{"compound": "orthorhombic Mo1 S8 V1 W2", "space_group": "Pmm2", "system": "+2% strain applied along the [001] axis", "method": "PBE+D3(BJ)", "DOS near EF (about ±0.4 eV) [states/eV per atom]": 0.241, "E(ε) − E(0) [meV/atom]": 4.293, "uniaxial tensile stress (negative in compression) [GPa]": 4.197}
{"compound": "Ru", "system": "+2% biaxial strain parallel to (0001)", "method": "CHGNet 0.3.0 (machine-learned potential)", "E(ε) − E(0) [meV/atom]": 11.88, "average in-plane stress (tensile positive) [GPa]": 7.140}
{"compound": "Ga1 N1", "system": "+1% strain applied along the [11̄00] axis", "method": "Stillinger-Weber (force field)", "average volume per atom [A^3/atom]": 11.5, "expt.": "unstrained Ga1 N1 (P63mc): volume = 11.52 Å³/atom (diffraction)"}
{"compound": "hexagonal Co1 Cr6 Mo1", "space_group": "P6̄m2", "method": "MACE-MPA-0 (machine-learned potential)", "remark": "without LO-TO splitting", "maximum zone-center phonon frequency (no LO-TO splitting) [cm^-1]": 209}